DFT results

Q: What does PBE+U give for CrK$_2$CsO$_3$ (Cmcm)?
A: The formation energy is -1.71 eV/atom.

Task: estimate the SevenNet-0 (machine-learned potential) result for AgTaO3 (R-3c) (+4.5% uniaxial strain along [1-100], other dimensions held).
Answer: energy relative to the unstrained cell 16.33 meV/atom and uniaxial stress, positive in tension 9.681 GPa

Q: What does PBE+D3 give for SnZnPAs (I2$_1$2$_1$2$_1$) (+2% biaxial strain in the (001) plane) (remark: doubtful: the gap is so narrow that the bands may be crossed or inverted)?
A: The calculated smallest direct gap is 0.016 eV.

Q: What does HSE03 give for HfTiPb$_2$O$_6$ (Amm2) (at 1.5 GPa)?
A: The calculated band gap is 3.15 eV.

Q: What does r²SCAN give for c-boron nitride (at 1.5 GPa) (remark: without LO-TO splitting)?
A: The highest zone-center phonon frequency is 1048 cm-1.
Experiment gives BN (zinc blende (cubic), F-43m) at ambient pressure a highest zone-centre phonon of 1056 cm⁻¹ (Raman scattering).

Q: What does rVV10 give for HgNa$_3$ (Fm-3m) (at 6 GPa)?
A: The volume is 22.1 Å³/atom.

Task: estimate the SevenNet-l3i5 (machine-learned potential) result for layered perovskite Ta$_2$SrLi$_2$O$_7$ (I4/mmm) (-1.2% biaxial strain in the (001) plane).
Answer: lowest optical phonon at the zone centre (negative if imaginary) 75.20 cm⁻¹

Q: What does r²SCAN give for Ru$_3$Si (Fm-3m) (on the lattice of Fe3Si)?
A: The density of states within about 0.2 eV of the Fermi level is 1.135 states/eV per atom and the mean Fermi velocity is 2.602 10⁵ m/s.

Task: estimate the PBE+U result for rhombohedral perovskite lanthanum gallium oxide (on the lattice of GdGaO3).
Answer: calculated band gap 3.74 eV
In the lab, unstrained LaGaO3 (Pnma) shows a band gap of 4.4 eV.

Task: estimate the r²SCAN result for WRb$_2$Cl$_6$ (Fm-3m).
Answer: volume 27.6 Å³/atom
Experiment gives it a volume of 27.42 Å³/atom (293 K, diffraction).

Q: What does PBEsol give for NiCo (P4/mmm) (+1.5% biaxial strain in the (001) plane)?
A: The density of states within about 0.2 eV of the Fermi level is 1.194 states/eV per atom, the spin polarisation near the Fermi level is -72.92 %, the largest spin moment on one atom is 1.652 μB, the energy relative to the unstrained cell is 4.007 meV/atom and the mean in-plane stress, positive in tension is 4.208 GPa.
Measurements on unstrained NiCo (alloy, Fm-3m) find an ordered moment of 1.8 μB (for Co, neutron diffuse scattering).

Task: estimate the MACE-MPA-0 (machine-learned potential) result for GeSb2S4 (I-4m2).
Answer: volume 23.4 Å³/atom

Q: What does LDA give for Al$_3$BAs$_4$ (P-43m) (remark: doubtful)?
A: The mean electronic relative permittivity is 10.84.

Task: estimate the CHGNet 0.3.0+D3(BJ) (machine-learned potential) result for Cd$_2$Ba$_3$As$_4$ (C2/m) (+0.5% biaxial strain in the (100) plane).
Answer: energy relative to the unstrained cell 0.178 meV/atom and mean in-plane stress, positive in tension 0.189 GPa

Task: estimate the MACE-MPA-0 (machine-learned potential) result for Au$_7$Ta (Im-3m).
Answer: volume 18.2 Å³/atom

Task: estimate the HSE06@PBE result for ordered Sn$_{0.125}$Si$_{0.875}$ (Cm).
Answer: calculated smallest direct gap 0.904 eV

Task: estimate the PBE result for ordered Hf$_{0.5}$Ti$_{0.5}$N (P4/mmm) (-1.6% uniaxial strain along [110]).
Answer: density of states within about 0.2 eV of the Fermi level 0.405 states/eV per atom, mean Fermi velocity 7.406 10⁵ m/s, energy relative to the unstrained cell 5.003 meV/atom and uniaxial stress, positive in tension -9.596 GPa

Q: What does PBE give for WS2 (P63/mmc) (+1.2% biaxial strain in the (0001) plane)?
A: The calculated smallest direct gap is 1.693 eV.
Experimentally, unstrained WS2 (P63/mmc) has a smallest direct gap of 1.97 eV (spectroscopic ellipsometry).

Q: What does WC give for rhombohedral chromium sesquiselenide?
A: The net magnetic moment is 1.20 μB/atom.

Task: estimate the optB88-vdW result for ordered Hf$_{0.5}$Zr$_{0.5}$N (P4/mmm) (+1.6% biaxial strain in the (001) plane).
Answer: density of states within about 0.2 eV of the Fermi level 0.320 states/eV per atom and mean Fermi velocity 9.816 10⁵ m/s

Task: estimate the LDA result for cuprous hydride (P6$_3$mc).
Answer: volume 7.5 Å³/atom
Experimentally, it has a volume of 8.36 Å³/atom (diffraction).

Q: What does PBEsol give for PtCu3 (Pm-3m) (on the lattice of PtNi3) (remark: doubtful)?
A: The mean Fermi velocity is 5.901 10⁵ m/s.

Q: What does r²SCAN give for CoFe (P-6m2) (remark: doubtful)?
A: The density of states within about 0.2 eV of the Fermi level is 1.776 states/eV per atom and the mean Fermi velocity is 2.464 10⁵ m/s.

Task: estimate the PET-OMAD-S (machine-learned potential) result for stumpflite (PtSb) (+2% biaxial strain in the (0001) plane, other dimensions held).
Answer: energy relative to the unstrained cell 13.29 meV/atom and mean in-plane stress, positive in tension 4.913 GPa

Q: What does PBEsol give for cubic perovskite lead metastannate?
A: The calculated smallest direct gap is 1.946 eV.
In the lab, PbSnO3 (Fd-3m) shows a band gap of 2.8 eV (powder, UV-vis diffuse reflectance).

Task: estimate the PBEsol result for InScYN$_3$ (Cm).
Answer: lattice constant a 14.44 Å, lattice constant b 3.315 Å, lattice constant c 6.560 Å, density 6.330 g/cm³, mean distance to the nearest neighbour 2.279 Å and β of the conventional cell 103.8 °

Task: estimate the r²SCAN result for SnZrPb$_2$O$_6$ (Cm).
Answer: mean electron effective mass 0.35 m_e

Task: estimate the PBE result for ordered Ba$_{0.75}$Ca$_{0.25}$Cl$_2$ (Pm-3m).
Answer: density 3.223 g/cm³, mean distance to the nearest neighbour 3.052 Å, lattice constant a 7.237 Å and mean distance from the Cl site to its 10 nearest neighbours 3.425 Å

Task: estimate the LDA result for Ti10CuSn6 (P-31m).
Answer: density of states within about 0.4 eV of the Fermi level 0.979 states/eV per atom

Task: estimate the MACE-MPA-0 (machine-learned potential) result for TiCdO$_2$S (P4/mmm) (remark: without LO-TO splitting).
Answer: highest zone-center phonon frequency 438 cm-1

Q: What does optB88-vdW give for SrO (P4/nmm)?
A: The mean electron effective mass is 0.37 m_e.
In experiments on SrO (Fm-3m), the electron mass is 0.77 m_e (polaron, Hall mobility).

Task: estimate the PET-OMat-S+D3(BJ) (machine-learned potential) result for SnTiSrBaO$_6$ (Pmmm) (at 5 GPa) (remark: without LO-TO splitting).
Answer: highest zone-center phonon frequency 787 cm-1